Simulation summary

[r²SCAN+rVV10] rhombohedral ScSiTe3 (space group R-3): formation enthalpy = -0.80 eV/atom
[HSE06] CsLuS2 (space group P63/mmc): net spin moment = 0.00 μ_B/atom
[r²SCAN+U] monoclinic CoVO3F (space group Pc): minimum of the donor d character at the valence band edge and the acceptor d character at the conduction band edge = 70 %
[PBE] hexagonal TiMnAs (space group P-62m): net spin moment = 0.11 μ_B/atom
[r²SCAN+U] scheelite calcium wolframate: calculated Eg = 4.68 eV
[r2SCAN] monoclinic MgTa2S4 (space group C2/m): atomic volume = 18.1 Å3/atom
[r²SCAN+rVV10] Cs6Ni2O7 (space group P-1): density = 5.12 g/cc, formation energy with respect to competing phases = 25 meV per atom, cohesion energy = 3.61 eV/atom
[r²SCAN+rVV10] monoclinic SrSe11O23 (space group Pc): formation enthalpy = -0.93 eV/atom
[r²SCAN+U] tetragonal TlSr2CoO5 (space group P4/mmm): largest local moment = 2.76 Bohr magnetons, μ_0M_s = 0.00 T, lowest energy among non-FM spin configurations, referenced to FM = -2.5 meV per magnetic atom
[r2SCAN] tetragonal MgCd3Se4 (space group I-42m): ion-clamped dielectric constant (r²SCAN) = 5.75
[r²SCAN linear response, Monte Carlo] La3Mn2N5 (space group Immm): T_N (linear response) = 408 K
[HSE06] cubic NaLiMgSi (space group F-43m): calculated lowest direct bandgap = 1.83 eV
[r2SCAN] Na2Fe2OSe2 (space group I4/mmm): density = 4.51 g/cc, cohesion energy = 3.82 eV/atom
[HSE06] tetragonal NaBe2N2 (space group I4/mcm): calculated Eg = 0.00 eV
[r2SCAN] tetragonal Cs3Mn4F12 (space group P4/mmm) (remark: the magnetic order is undecided): largest local moment = 4.20 Bohr magnetons, μ_0M_s = 0.00 T, absolute spin polarisation at the Fermi level = 0.0 %, lowest energy among non-FM spin configurations, referenced to FM = -3 meV per magnetic atom
[HSE06] tetragonal CuAuIn2Se4 (space group P-42m): calculated Eg = 1.38 eV
[r2SCAN] orthorhombic CsNa2AuO2 (space group Pnnm): density = 5.67 g/cc, formation energy with respect to competing phases = -2 meV per atom, cohesion energy = 3.17 eV/atom
[r2SCAN] rhombohedral Ta2VC2 (space group R3m): atomic volume = 11.9 Å3/atom
[r2SCAN] monoclinic GdLu3S6 (space group P21/m): atomic volume = 22.2 Å3/atom; vs experimental value: volume = 22.55 Å³/atom (diffraction)
[r2SCAN] low-cristobalite gallium(III) phosphate: atomic volume = 14.0 Å3/atom; vs experimental value: volume = 13.89 Å³/atom (diffraction)
[r²SCAN+U+rVV10] orthorhombic Mn12F23 (space group Imm2): density = 3.93 g/cc
[the learned potential PET-MAD (on structures that it relaxed and DFT didn't)] Li4CuCl5 (space group P2/m), ion: Li, by: vacancy: Li vacancy migration barrier from a machine-learned potential = 0.34 eV, MLIP migration energy for three-dimensional vacancy-mediated Li diffusion = 0.79 eV
[optB86b-vdW] orthorhombic Na4PdSe2S (space group Immm): formation enthalpy = -0.88 eV/atom
[HSE06] Ag2Pd3O4 (space group P6/mmm): formation enthalpy = -0.26 eV/atom
[PBE] tetragonal Li2CoAl2 (space group I4/mmm): largest local moment = 0.46 Bohr magnetons, μ_0M_s = 0.00 T, absolute spin polarisation at the Fermi level = 0.0 %, lowest energy among non-FM spin configurations, referenced to FM = -1 meV per magnetic atom
[r2SCAN] orthorhombic Zr3Co (space group Cmcm): largest local moment = 0.86 Bohr magnetons, μ_0M_s = 0.00 T, absolute spin polarisation at the Fermi level = 0.0 %, lowest energy among non-FM spin configurations, referenced to FM = -15 meV per magnetic atom
[r2SCAN] monoclinic Bi2AlO2F5 (space group C2/m): atomic volume = 15.0 Å3/atom
[r2SCAN] ThCoRuB2 (space group C2/c): atomic volume = 13.7 Å3/atom
[HSE06] rhombohedral Ba3MoO6 (space group R-3): atomic volume = 16.8 Å3/atom
[r2SCAN] orthorhombic Eu2RuGe (space group Amm2): formation enthalpy = -0.39 eV/atom
[r2SCAN] rhombohedral Fe9N8 (space group R3m): largest local moment = 3.18 Bohr magnetons, μ_0M_s = 0.13 T
[PBE] tetragonal Tl8TeSe3 (space group P-4): calculated Eg = 0.35 eV